First-principles data

Within rev-vdW-DF2, Cu$_3$SbSe$_4$ in I$\bar{4}$2m, no. 121 is found to have an elastic modulus C$_{33}$ of 76.9 GPa, an elastic modulus C$_{44}$ of 26.6 GPa and an elastic modulus C$_{66}$ of 24.2 GPa.
In experiments on Mo3Si (Pm-3n), the C44 is 130 GPa (single crystal, nanoindentation). A15 Mo3Si in Pm-3n was studied in revPBE+D3, where its elastic modulus C$_{33}$ equals 537 GPa, its elastic modulus C$_{44}$ equals 128 GPa and its elastic modulus C$_{66}$ equals 128 GPa.
Within RPBE, dhcp lanthanum metal in P6$_3$/mmc, no. 194 is found to have an elastic modulus C$_{33}$ of 47.5 GPa, an elastic modulus C$_{44}$ of 13.2 GPa and an elastic modulus C$_{66}$ of 14.0 GPa.
Within r2SCAN0, cyanospinel mercuric potassium cyanide is found to have an elastic modulus C$_{33}$ of 23.0 GPa, an elastic modulus C$_{44}$ of 2.5 GPa and an elastic modulus C$_{66}$ of 2.5 GPa.
In experiments on SnTe (Fm-3m), the C44 is 11.33 GPa (rock salt, 300 K). Within RPBE, rock-salt SnTe in Fm-3m is found to have an elastic modulus C$_{33}$ of 101 GPa, an elastic modulus C$_{44}$ of 16.3 GPa and an elastic modulus C$_{66}$ of 16.3 GPa.
ZrSi2 in Cmcm was studied in B3LYP (remark: perhaps far from converged in the k-mesh), where its elastic modulus C$_{33}$ equals 284 GPa, its elastic modulus C$_{44}$ equals 94.2 GPa and its elastic modulus C$_{66}$ equals 98.8 GPa.
rock-salt MgS in Fm-3m was studied in vdW-DF-cx, where its elastic modulus C$_{33}$ equals 151 GPa, its elastic modulus C$_{44}$ equals 54.6 GPa and its elastic modulus C$_{66}$ equals 54.6 GPa.
Experiment gives TiBi12O20 (I23) a C44 of 25 GPa (295 K, piezoelectric resonance). TiBi$_{12}$O$_{20}$ in I23, no. 197 was studied in revPBE, where its elastic modulus C$_{33}$ equals 83.3 GPa, its elastic modulus C$_{44}$ equals 10.2 GPa and its elastic modulus C$_{66}$ equals 10.2 GPa.
Measurements on Al2Gd (Fd-3m) find a C44 of 64.61 GPa (4 K, measured elastic constants). Al$_2$Gd in Fd$\bar{3}$m, no. 227 was studied in LAK, where its elastic modulus C$_{33}$ equals 184 GPa, its elastic modulus C$_{44}$ equals 65.1 GPa and its elastic modulus C$_{66}$ equals 65.1 GPa.
Within vdW-DF-cx, post-perovskite PtCaO$_3$ is found to have an elastic modulus C$_{33}$ of 320 GPa, an elastic modulus C$_{44}$ of 69.2 GPa and an elastic modulus C$_{66}$ of 90.8 GPa.
calcite-type cobalt(II) carbonate was studied in rVV10, where its elastic modulus C$_{33}$ equals 151 GPa, its elastic modulus C$_{44}$ equals 49.4 GPa and its elastic modulus C$_{66}$ equals 63.0 GPa.
When ZnO (P63mc) is measured, the C33 is 217 GPa (hexagonal), the C44 is 42.47 GPa (hexagonal, single crystal, 298 K) and the C66 is 44.3 GPa (hexagonal, class 6mm). Within PBE+D3, wurtzite zinc(II) oxide in P6$_3$mc, no. 186 is found to have an elastic modulus C$_{33}$ of 205 GPa, an elastic modulus C$_{44}$ of 35.0 GPa and an elastic modulus C$_{66}$ of 38.0 GPa.
As measured, BaF2 (Fm-3m) has a C44 of 25.7 GPa (single crystal, 298 K). cubic BaF2 in Fm-3m was studied in r²SCAN, where its elastic modulus C$_{33}$ equals 93.7 GPa, its elastic modulus C$_{44}$ equals 25.8 GPa and its elastic modulus C$_{66}$ equals 25.8 GPa.
Within vdW-DF3-opt2, Ca$_2$N (calcium subnitride) in R$\bar{3}$m, no. 166 is found to have an elastic modulus C$_{33}$ of 58.5 GPa, an elastic modulus C$_{44}$ of 4.1 GPa and an elastic modulus C$_{66}$ of 38.2 GPa.
In experiments on Zn (P63/mmc), the C33 is 61 GPa (hcp, single crystal, 298 K), the C44 is 40 GPa (single crystal) and the C66 is 67 GPa (hcp, single crystal, from (c11-c12)/2). Within revPBE+D3, hcp Zn in P63/mmc is found to have an elastic modulus C$_{33}$ of 89.2 GPa, an elastic modulus C$_{44}$ of 50.6 GPa and an elastic modulus C$_{66}$ of 75.4 GPa.
As measured, CaF2 (Fm-3m) has a C44 of 33.8 GPa (298 K, ultrasonic pulse superposition) and a C66 of 33.8 GPa (fluorite, single crystal). CaF$_2$ (calcium difluoride) in Fm$\bar{3}$m, no. 225 was studied in r2SCANh, where its elastic modulus C$_{33}$ equals 174 GPa, its elastic modulus C$_{44}$ equals 36.0 GPa and its elastic modulus C$_{66}$ equals 36.0 GPa.
As measured, AgGaS2 (I-42d) has a C33 of 75.8 GPa (tetragonal, single crystal, 298 K), a C44 of 24.1 GPa (tetragonal, single crystal, 298 K) and a C66 of 30.8 GPa (chalcopyrite, Brillouin scattering). tetragonal AGS was studied in r²SCAN, where its elastic modulus C$_{33}$ equals 79.2 GPa, its elastic modulus C$_{44}$ equals 24.0 GPa and its elastic modulus C$_{66}$ equals 33.0 GPa.
YAlO$_3$ (yttrium monoaluminate) in Pnma, no. 62 was studied in HSE06, where its elastic modulus C$_{33}$ equals 389 GPa, its elastic modulus C$_{44}$ equals 146 GPa and its elastic modulus C$_{66}$ equals 171 GPa.
Within PBEsol, cubic Laves phase Cr$_2$Nb is found to have an elastic modulus C$_{33}$ of 325 GPa, an elastic modulus C$_{44}$ of 70.6 GPa and an elastic modulus C$_{66}$ of 70.6 GPa.
NbFeSb (niobium iron antimonide) in F$\bar{4}$3m, no. 216 was studied in r²SCAN, where its elastic modulus C$_{33}$ equals 342 GPa, its elastic modulus C$_{44}$ equals 71.8 GPa and its elastic modulus C$_{66}$ equals 71.8 GPa.
eulytite (bismuth orthosilicate) was studied in r2SCAN+D3, where its elastic modulus C$_{33}$ equals 154 GPa, its elastic modulus C$_{44}$ equals 54.9 GPa and its elastic modulus C$_{66}$ equals 54.9 GPa.
Within B3LYP, CdSb (cadmium monoantimonide) in Pbca, no. 61 is found to have an elastic modulus C$_{33}$ of 58.9 GPa, an elastic modulus C$_{44}$ of 17.6 GPa and an elastic modulus C$_{66}$ of 21.4 GPa.
AlB2-type MgB2 in P6/mmm was studied in revPBE, where its elastic modulus C$_{33}$ equals 257 GPa, its elastic modulus C$_{44}$ equals 68.0 GPa and its elastic modulus C$_{66}$ equals 178 GPa.
When Ti5Si3 (P63/mcm) is measured, the C33 is 268 GPa (hexagonal Ti5Si3, 298 K), the C44 is 93 GPa (hexagonal Ti5Si3, 298 K) and the C66 is 89.3 GPa (single crystal, rectangular parallelepiped resonance). Ti$_5$Si$_3$ (pentatitanium trisilicide) in P6$_3$/mcm, no. 193 was studied in LDA, where its elastic modulus C$_{33}$ equals 293 GPa, its elastic modulus C$_{44}$ equals 102 GPa and its elastic modulus C$_{66}$ equals 91.5 GPa.
Experiment gives Eu3Fe5O12 (Ia-3d) a C44 of 76.2 GPa (garnet, single crystal, 300 K). Eu3Fe5O12 in Ia-3d was studied in r2SCAN+rVV10, where its elastic modulus C$_{33}$ equals 261 GPa, its elastic modulus C$_{44}$ equals 68.6 GPa and its elastic modulus C$_{66}$ equals 68.6 GPa.
chalcopyrite copper gallium ditelluride in I$\bar{4}$2d, no. 122 was studied in MS2, where its elastic modulus C$_{33}$ equals 80.5 GPa, its elastic modulus C$_{44}$ equals 36.8 GPa and its elastic modulus C$_{66}$ equals 37.0 GPa.
Within PBE0, AlB2-type hafnium diboride is found to have an elastic modulus C$_{33}$ of 486 GPa, an elastic modulus C$_{44}$ of 284 GPa and an elastic modulus C$_{66}$ of 295 GPa.
Within r²SCAN, post-perovskite calcium iridate is found to have an elastic modulus C$_{33}$ of 363 GPa, an elastic modulus C$_{44}$ of 67.7 GPa and an elastic modulus C$_{66}$ of 80.2 GPa.
In the lab, CaCO3 (R-3c) shows a C33 of 83.1 GPa (calcite, single crystal, 298 K), a C44 of 32.7 GPa (calcite, single crystal, 298 K) and a C66 of 43.3 GPa (calcite, single crystal). Within rVV10, calcite calcium carbonate in R$\bar{3}$c, no. 167 is found to have an elastic modulus C$_{33}$ of 87.5 GPa, an elastic modulus C$_{44}$ of 35.6 GPa and an elastic modulus C$_{66}$ of 46.8 GPa.
jacobsite (Mn ferrite) was studied in revPBE+D3 (remark: D3 may have made this false), where its elastic modulus C$_{33}$ equals 194 GPa, its elastic modulus C$_{44}$ equals 64.6 GPa and its elastic modulus C$_{66}$ equals 64.6 GPa.
Bi$_2$PbS$_4$ in Pnma, no. 62 was studied in HSEsol, where its elastic modulus C$_{33}$ equals 81.2 GPa, its elastic modulus C$_{44}$ equals 41.4 GPa and its elastic modulus C$_{66}$ equals 25.5 GPa.
Within AM05, samarium orthoaluminate perovskite is found to have an elastic modulus C$_{33}$ of 380 GPa, an elastic modulus C$_{44}$ of 139 GPa and an elastic modulus C$_{66}$ of 145 GPa.